Calculated properties

When tetragonal Li4PtO4 (space group I4/m) is calculated with GGA-PBEsol, the cell volume per atom is 9.6 Å³ per atom. When orthorhombic NaHF2 (space group Pnnm) is calculated with HSE, the cell volume per atom is 11.3 Å³ per atom. Experiment gives NaHF2 (R-3m) a volume of 11.98 Å³/atom (diffraction). When monoclinic Fr4HgAsP (space group P2_1/m) is calculated with GGA-PBEsol (remark: doubtful: it relaxed to a cell whose proportions differ from the given one's by over 8%), the cell volume per atom is 46.1 Å³ per atom. When MoCoGa (space group F-43m) is calculated with GGA-PBEsol, the cell volume per atom is 14.3 Å³ per atom. When Au8Sn (space group I4/mmm) is calculated with PBEsol+D3(BJ)-ATM, the cell volume per atom is 17.1 Å³ per atom. We ran GGA-PBEsol on Ta2MnRu3 (space group P4/mmm) and found that its cell volume per atom is 14.8 Å³ per atom. When tetragonal ordered TiIn0.5Al0.5 (space group P4/mmm) is calculated with GGA-PBEsol, the cell volume per atom is 17.1 Å³ per atom. We ran r²SCAN on tetragonal BaAu2GaAl (space group P4/nmm) and found that its cell volume per atom is 22.8 Å³ per atom. We ran r²SCAN on beta-PbO2 (space group P4_2/mnm) and found that its cell volume per atom is 14.2 Å³ per atom. When it is measured, the volume is 13.88 Å³/atom (diffraction). When trigonal CaZn2Bi2 (space group P-3m1) is calculated with SevenNet-l3i5 (machine-learned potential), the cell volume per atom is 28.4 Å³ per atom. When tetragonal ordered Cs0.5K0.5VN2 (space group I-4m2) is calculated with GGA-PBEsol, the cell volume per atom is 17.4 Å³ per atom. When rhombohedral NbV3Te8 (space group R-3m) is calculated with r2SCAN+rVV10, the cell volume per atom is 27.0 Å³ per atom. When trigonal In3AlGa2Sb6 (space group P31m) is calculated with GGA-PBEsol, the cell volume per atom is 31.7 Å³ per atom. We ran MACE-MPA-0 (machine-learned potential) on orthorhombic ordered Cd0.8Zn0.2Se0.4Te0.6 (space group Imm2) and found that its cell volume per atom is 32.6 Å³ per atom. When monoclinic TiTa2Nb2 (space group C2/m) is calculated with r2SCAN+SOC, the cell volume per atom is 17.8 Å³ per atom. When tetragonal Fe2Al (space group I4_1/amd) is calculated with r²SCAN, the cell volume per atom is 12.5 Å³ per atom. We ran rVV10 on monoclinic ordered Hf0.6Ti0.4S2 (space group C2/m) and found that its cell volume per atom is 21.5 Å³ per atom. When orthorhombic Co5PdNi6 (space group Cmmm) is calculated with EAM (force field), the cell volume per atom is 11.4 Å³ per atom. When monoclinic ordered AuRhGeSe2.5S1.5 (space group Cm) is calculated with GGA-PBEsol, the cell volume per atom is 20.1 Å³ per atom. We ran r²SCAN on rhombohedral ordered Mg0.5Hg0.5I (space group R-3m) and found that its cell volume per atom is 42.8 Å³ per atom. When trigonal MgSnCoF6 (space group P312) is calculated with r²SCAN, the cell volume per atom is 13.8 Å³ per atom. We ran GGA-PBEsol on rhombohedral La4N2O (space group R-3m) and found that its cell volume per atom is 20.5 Å³ per atom. We ran SevenNet-l3i5 (machine-learned potential) on cubic ordered Nb3Se0.25S0.75 (space group Fm-3) and found that its cell volume per atom is 16.6 Å³ per atom. We ran GGA-PBEsol on monoclinic InCuHfS3 (space group P2_1/m) and found that its cell volume per atom is 20.8 Å³ per atom. When cubic B4As3P (space group P-43m) is calculated with HSE, the cell volume per atom is 13.0 Å³ per atom. When tetragonal CdInGaSiAs4 (space group I-4) is calculated with PBEsol0, the cell volume per atom is 23.9 Å³ per atom. When monoclinic Hf2ZrNi3PdAs4 (space group Cm) is calculated with GGA-PBEsol, the cell volume per atom is 17.6 Å³ per atom. We ran PET-OMat-S (machine-learned potential) on orthorhombic AgHgSCl (space group Pmma) and found that its cell volume per atom is 27.2 Å³ per atom. We ran MACE-MPA-0 (machine-learned potential) on orthorhombic V3PtRh4 (space group Amm2) and found that its cell volume per atom is 14.0 Å³ per atom. We ran GGA-PBEsol on tetragonal TiHg (space group P4/mmm) and found that its cell volume per atom is 17.9 Å³ per atom. Experimentally, it has a volume of 18.29 Å³/atom (diffraction). When monoclinic Pd2AuCu2 (space group C2/m) is calculated with EAM (force field), the cell volume per atom is 14.2 Å³ per atom. When tetragonal Nb6VPt (space group I4/mmm) is calculated with GGA-PBEsol, the cell volume per atom is 16.6 Å³ per atom.